As measured, NiSe2 (Pa-3) has a density of 6.7948 g/cm³ (300 K). DFT-r2SCAN gives NiSe2 (C2/m) an a of 18.29 Å, a length of lattice vector b of 3.581 Å, a lattice parameter c of 4.922 Å, a density of 6.695 g cm⁻³, a mean nearest-neighbor separation of 2.401 Å and a ∠(a, c) of the conventional cell of 90.05 °.

Experiment gives ZnS (R3m) a = 3.82, c = 46.8 Å (15R, hexagonal axes). Experiment gives ZnS (α, hexagonal, P63mc) a density of 3.98 g/cm³. DFT-r2SCAN predicts that 15R-ZnS (R3m) has an a of 3.807 Å, a lattice parameter c of 46.82 Å, a density of 4.129 g cm⁻³ and a mean nearest-neighbor separation of 2.334 Å.

DFT-r2SCAN predicts that NiGe (C2/m) (+1.5% biaxial strain in the (001) plane) has an a of 11.86 Å, a length of lattice vector b of 3.840 Å, a lattice parameter c of 4.849 Å, a density of 8.075 g cm⁻³, a mean nearest-neighbor separation of 2.410 Å and a minimum first-shell coordination distance d_min of Ge of 2.396 Å.

DFT-PBEsol gives Sn2CoFeLa6 (I4mm) an a of 7.336 Å, a lattice parameter c of 10.37 Å, a density of 7.053 g cm⁻³, a mean nearest-neighbor separation of 2.787 Å, a minimum first-shell coordination distance d_min of Co of 2.605 Å and a longest Co–neighbour distance in the first coordination sphere of 2.619 Å.

DFT-r2SCAN predicts that SnLa2MgO6 (R-3) has an a of 5.706 Å, a lattice parameter c of 13.71 Å, a density of 6.661 g cm⁻³ and a mean nearest-neighbor separation of 2.121 Å.

DFT-HSE06 predicts that InSc3Se3S3 (R3) has an a of 6.635 Å, a lattice parameter c of 18.08 Å, a density of 4.211 g cm⁻³ and a mean nearest-neighbor separation of 2.617 Å.

In the lab, Mg2BaSi2O7 (C2/c) shows a = 7.241, b = 12.71, c = 13.75 Å (295 K, powder XRD, on the paper's own axes). DFT-r2SCAN predicts that Mg2BaSi2O7 (C2/c) (+2% uniaxial strain along [100]) has an a of 7.389 Å, a length of lattice vector b of 12.69 Å, a lattice parameter c of 13.65 Å, a density of 3.677 g cm⁻³, a mean nearest-neighbor separation of 1.772 Å and a minimum first-shell coordination distance d_min of Mg of 1.955 Å.

DFT-r2SCAN predicts that TiIrSi (Pnma) (-1% uniaxial strain along [001]) has an a of 6.279 Å, a length of lattice vector b of 3.871 Å, a lattice parameter c of 7.136 Å, a density of 10.27 g cm⁻³, a mean nearest-neighbor separation of 2.471 Å and a minimum first-shell coordination distance d_min of Ti of 2.676 Å.

DFT-PBEsol gives Ag2TiF6 (P-31m) an a of 5.433 Å, a lattice parameter c of 5.018 Å, a density of 4.888 g cm⁻³ and a mean nearest-neighbor separation of 2.003 Å.

DFT-PBEsol predicts that FeRh2S4 (P-1) has an a of 3.429 Å, a length of lattice vector b of 5.973 Å, a lattice parameter c of 5.998 Å, a density of 6.320 g cm⁻³, a mean nearest-neighbor separation of 2.287 Å and a minimum first-shell coordination distance d_min of S of 2.277 Å.

DFT-r2SCAN gives Co10WNb (P312) (at 4.5 GPa) an a of 4.374 Å, a lattice parameter c of 8.229 Å, a density of 10.55 g cm⁻³, a mean nearest-neighbor separation of 2.481 Å, a minimum first-shell coordination distance d_min of Co of 2.449 Å and a longest Co–neighbour distance in the first coordination sphere of 2.591 Å.

DFT-r2SCAN gives ZrHf5Sc2N8 (I4/mmm) (at 6 GPa) an a of 6.342 Å, a lattice parameter c of 8.968 Å, a density of 10.92 g cm⁻³, a mean nearest-neighbor separation of 2.229 Å, a minimum first-shell coordination distance d_min of Sc of 2.242 Å and a longest Sc–neighbour distance in the first coordination sphere of 2.242 Å.

r²SCAN+D3(BJ) predicts that As4SO7 (P-1) (at 1.5 GPa) has an a of 6.639 Å, a length of lattice vector b of 7.121 Å, a lattice parameter c of 7.883 Å, a density of 4.116 g cm⁻³, a mean nearest-neighbor separation of 1.752 Å and a minimum first-shell coordination distance d_min of S of 2.019 Å.

DFT-HSE06 predicts that Ru2As3P (Pm) (+1.2% biaxial strain in the (001) plane) has an a of 5.389 Å, a length of lattice vector b of 2.973 Å, a lattice parameter c of 6.075 Å, a density of 7.813 g cm⁻³, a mean nearest-neighbor separation of 2.392 Å and a minimum first-shell coordination distance d_min of As of 2.414 Å.

DFT-r2SCAN predicts that CuMg4O5 (Immm) has an a of 2.971 Å, a length of lattice vector b of 4.199 Å, a lattice parameter c of 14.84 Å, a density of 4.319 g cm⁻³ and a mean nearest-neighbor separation of 2.089 Å.

As measured, unstrained Ta2Se (P4/nmm) has a = 3.375, c = 9.832 Å. r²SCAN+D3(BJ) predicts that Ta2Se (P4/nmm) (-2% biaxial strain in the (001) plane) has an a of 3.297 Å, a lattice parameter c of 10.09 Å, a density of 13.35 g cm⁻³, a mean nearest-neighbor separation of 2.693 Å, a minimum first-shell coordination distance d_min of Se of 2.639 Å and a longest Se–neighbour distance in the first coordination sphere of 2.886 Å.

As measured, SnCo2Hf (AlCu2Mn type, Fm-3m) has a density of 11.56 g/cm³ (X-ray density). DFT-PBEsol predicts that SnCo2Hf (P4_2/mmc) (no spin) has an a of 6.120 Å, a lattice parameter c of 6.296 Å, a density of 11.69 g cm⁻³ and a mean nearest-neighbor separation of 2.659 Å.

DFT-r2SCAN gives BiSnAu2 (P3m1) an a of 4.478 Å, a lattice parameter c of 22.55 Å, a density of 12.24 g cm⁻³ and a mean nearest-neighbor separation of 2.862 Å.

Measurements on SiO2 (γ-tridymite (orthorhombic)) find a density of 2.26 g/cm³ (293 K). DFT-PBEsol predicts that SiO2 (P21/c) has an a of 8.867 Å, a length of lattice vector b of 7.949 Å, a lattice parameter c of 8.866 Å, a density of 2.555 g cm⁻³, a mean nearest-neighbor separation of 1.615 Å and a ∠(a, c) of the conventional cell of 90.24 °.

DFT-HSE06 predicts that InZnAsSe (R3m) has an a of 4.201 Å, a lattice parameter c of 20.41 Å, a density of 5.335 g cm⁻³, a mean nearest-neighbor separation of 2.508 Å, a minimum first-shell coordination distance d_min of As of 2.447 Å and a longest As–neighbour distance in the first coordination sphere of 2.583 Å.

DFT-r2SCAN gives Cd4SSe2Te (Pmm2) (at 2 GPa) an a of 4.322 Å, a length of lattice vector b of 8.661 Å, a lattice parameter c of 6.063 Å, a density of 5.614 g cm⁻³, a mean nearest-neighbor separation of 2.598 Å and a ⟨d⟩ from the Cd site to its 4 NNs of 2.646 Å.

DFT-HSE06 predicts that ZnLuPO (R-3m) (-1.2% uniaxial strain along [0001]) has an a of 3.854 Å, a lattice parameter c of 29.66 Å, a density of 7.504 g cm⁻³, a mean nearest-neighbor separation of 2.274 Å, a minimum first-shell coordination distance d_min of O of 2.192 Å and a longest O–neighbour distance in the first coordination sphere of 2.288 Å.

DFT-r2SCAN predicts that Ge5Se3Te2 (C2/m) (at 1.5 GPa) has an a of 13.42 Å, a length of lattice vector b of 4.047 Å, a lattice parameter c of 9.860 Å, a density of 6.090 g cm⁻³ and a mean nearest-neighbor separation of 2.805 Å.

DFT-r2SCAN gives CoLa2SiGe (Cm) (-2.4% uniaxial strain along [100]) an a of 10.90 Å, a length of lattice vector b of 4.232 Å, a lattice parameter c of 10.95 Å, a density of 6.442 g cm⁻³, a mean nearest-neighbor separation of 2.620 Å and a minimum first-shell coordination distance d_min of Ge of 2.472 Å.

DFT-PBEsol predicts that Hg4MgSTe4 (I-4m2) has an a of 4.532 Å, a lattice parameter c of 31.56 Å, a density of 7.016 g cm⁻³ and a mean nearest-neighbor separation of 2.740 Å.

DFT-HSE06 gives PbBeZn2Te4 (P3m1) an a of 4.267 Å, a lattice parameter c of 15.60 Å, a density of 5.789 g cm⁻³ and a mean nearest-neighbor separation of 2.634 Å.

In the lab, Pd3Fe (ordered AuCu3 type, Pm-3m) shows a = 3.854 Å (296 K, X-ray powder diffraction). DFT-r2SCAN gives L12 Pd3Fe (Pm-3m) (no spin) an a of 3.810 Å, a density of 11.26 g cm⁻³ and a mean nearest-neighbor separation of 2.694 Å.

DFT-r2SCAN predicts that CdMoF6 (R-3) (+0.8% biaxial strain in the (0001) plane) has an a of 5.262 Å, a lattice parameter c of 14.91 Å, a density of 4.491 g cm⁻³, a mean nearest-neighbor separation of 1.994 Å, a minimum first-shell coordination distance d_min of Mo of 1.960 Å and a longest Mo–neighbour distance in the first coordination sphere of 1.960 Å.

As measured, V2O3 (R-3c) has a = 4.952, c = 14.002 Å (diffraction at ambient pressure) and a density of 4.87 g/cm³ (293 K). DFT-r2SCAN predicts that corundum-type V2O3 (R-3c) has an a of 4.982 Å, a lattice parameter c of 14.04 Å, a density of 4.949 g cm⁻³ and a mean nearest-neighbor separation of 1.973 Å.

DFT-r2SCAN gives WMo (P4/nmm) an a of 3.159 Å, a lattice parameter c of 6.319 Å, a density of 14.73 g cm⁻³ and a mean nearest-neighbor separation of 2.734 Å.

r²SCAN+D3(BJ) gives VWMo2Se5Te3 (Pm) (at 4.5 GPa) an a of 5.784 Å, a length of lattice vector b of 3.339 Å, a lattice parameter c of 12.77 Å, a density of 8.111 g cm⁻³, a mean nearest-neighbor separation of 2.533 Å and a minimum first-shell coordination distance d_min of V of 2.447 Å.

DFT-r2SCAN gives SnInNiPd (P4mm) an a of 3.601 Å, a lattice parameter c of 5.457 Å, a density of 9.354 g cm⁻³, a mean nearest-neighbor separation of 2.645 Å, a minimum first-shell coordination distance d_min of Pd of 2.613 Å and a longest Pd–neighbour distance in the first coordination sphere of 3.061 Å.